DFT results

Crystal	Space group	Case	Functional	Result	lab value
tetragonal Mn4N5W	#82	transition: Néel	r2SCAN linear response	θCW (linear response) -1152 K; spin-wave bandwidth (linear response) 105 meV; linear-response magnon speed 33.0 km s⁻¹	-
tetragonal FK3Mn2P2	#129	transition: Néel	r2SCAN linear response	θCW (linear response) -2440 K; spin-wave bandwidth (linear response) 149 meV; linear-response magnon speed 41.6 km s⁻¹	-
tetragonal O3PbV	-	-	r2SCAN linear response	θCW (linear response) -69 K	-
orthorhombic CaCo2Li2N2	#65	transition: Néel	r2SCAN linear response	θCW (linear response) -752 K	-
tetragonal Fe2V	#139	transition: Curie	PBE linear response	θCW (linear response) 927 K; spin-wave bandwidth (linear response) 789 meV	-
perovskite yttrium orthoferrite	-	transition: Néel	r2SCAN linear response	θCW (linear response) -773 K; spin-wave bandwidth (linear response) 95 meV; linear-response magnon speed 33.1 km s⁻¹	-
cubic Ba2FeO6Os	#225	transition: Néel	PBE+U linear response	θCW (linear response) -381 K	-
tetragonal ferric vanadate (FeVO4)	#109	transition: Néel	PBE+U linear response	θCW (linear response) -432 K; spin-wave bandwidth (linear response) 32 meV; linear-response magnon speed 9.7 km s⁻¹	-
cubic CoCs2F6Pd	#225	transition: Curie	r2SCAN linear response	θCW (linear response) -499 K; spin-wave bandwidth (linear response) 157 meV; spin-wave stiffness D from linear response 1734 meV Å²	-
orthorhombic Fe2O4Sr	#65	-	r2SCAN linear response	θCW (linear response) -1078 K	-
tetragonal Co9H	#139	transition: Curie	PBE linear response	θCW (linear response) 1802 K; spin-wave bandwidth (linear response) 918 meV; spin-wave stiffness D from linear response 535 meV Å²	-
MnTe	P4/nmm	transition: Néel	r2SCAN linear response	θCW (linear response) -1832 K; spin-wave bandwidth (linear response) 114 meV; linear-response magnon speed 34.6 km s⁻¹	MnTe (phase not stated): Curie-Weiss temperature = -690 K (hexagonal layered magnetic-ion lattice)
rhombohedral O12Os2Sr3Tc2	#155	transition: Néel	r2SCAN linear response	θCW (linear response) -832 K; spin-wave bandwidth (linear response) 330 meV; linear-response magnon speed 89.6 km s⁻¹	-
orthorhombic MnO4Pd3	#65	transition: Néel	r2SCAN+U linear response	θCW (linear response) -91 K	-
NiSeS	P213	-	r2SCAN linear response	θCW (linear response) -456 K	-
monoclinic Mn2SSe2	#12	transition: Curie	PBE linear response	θCW (linear response) 337 K	-
MnGeN2	I-42d	transition: Néel	PBE+U linear response	θCW (linear response) -805 K; spin-wave bandwidth (linear response) 75 meV; linear-response magnon speed 25.1 km s⁻¹	-
12R-Ba4CeMn3O12	-	-	r2SCAN linear response	θCW (linear response) -219 K	-
Fe4Co3Ni	R-3m	transition: Curie	PBE linear response	θCW (linear response) 1675 K; spin-wave bandwidth (linear response) 1183 meV	-
tetragonal As4Fe4Na	#99	transition: Néel	PBE linear response	θCW (linear response) -1647 K	-
Ba2VO4	I4/mmm	transition: Néel	r2SCAN linear response	θCW (linear response) -198 K; spin-wave bandwidth (linear response) 121 meV; linear-response magnon speed 52.3 km s⁻¹	-
rhombohedral bismuth ferrite	-	transition: Néel	r2SCAN linear response	θCW (linear response) -897 K; spin-wave bandwidth (linear response) 105 meV; linear-response magnon speed 37.1 km s⁻¹	highest magnon energy = 72.5 meV (at 5 K, by inelastic neutron scattering, on co-aligned single crystals)
tetragonal Al8Fe4Nb	#139	transition: Curie	PBE linear response	θCW (linear response) 674 K; spin-wave bandwidth (linear response) 600 meV	-
hexagonal Br3CsV	#194	transition: Néel	r2SCAN linear response	θCW (linear response) -346 K	-
tetragonal NbO6V2	#136	transition: Curie	PBE linear response	θCW (linear response) 595 K; spin-wave bandwidth (linear response) 340 meV	-
FeRuO4	I41md	transition: Néel	r2SCAN linear response	θCW (linear response) -992 K	-
cubic Fe3Rh	#225	transition: Curie	PBE linear response	θCW (linear response) 1375 K; spin-wave bandwidth (linear response) 657 meV	-
rhombohedral Fe5O8	#166	transition: Curie	r2SCAN linear response	θCW (linear response) -1454 K; spin-wave bandwidth (linear response) 220 meV; spin-wave stiffness D from linear response 1680 meV Å²	-
tetragonal CrF5FrRa	#139	transition: Néel	r2SCAN linear response	θCW (linear response) -244 K	-
NaMoO2	R-3m	-	r2SCAN linear response	θCW (linear response) -1358 K	-
tetragonal La2NiO4	#139	transition: Néel	r2SCAN linear response	θCW (linear response) -541 K; spin-wave bandwidth (linear response) 177 meV; linear-response magnon speed 74.0 km s⁻¹	La2NiO4 (phase not stated): Curie-Weiss temperature = -500 K (approximate, high-temperature Curie-Weiss fit, magnetic susceptibility)
cubic K2O6RuTa	#225	transition: Néel	r2SCAN linear response	θCW (linear response) -676 K	-